Experimentally, Cu4O3 (I41/amd) has a volume of 12.09 Å³/atom (diffraction). MACE-MPA-0 (machine-learned potential) predicts that Cu4O3 in I4_1/amd has a volume of 12.3 Å³ per atom.
Measurements on TiO2 (Pbca) find a volume of 10.72 Å³/atom (diffraction). GFN1-xTB (tight binding) predicts that brookite TiO2 in Pbca has a volume of 9.6 Å³ per atom.
MACE-MPA-0 (machine-learned potential) predicts that Cu5PO4Te in P4/nmm has a volume of 13.6 Å³ per atom.
DFT-r2SCAN predicts that CaSiF6 in R-3 has a volume of 13.2 Å³ per atom.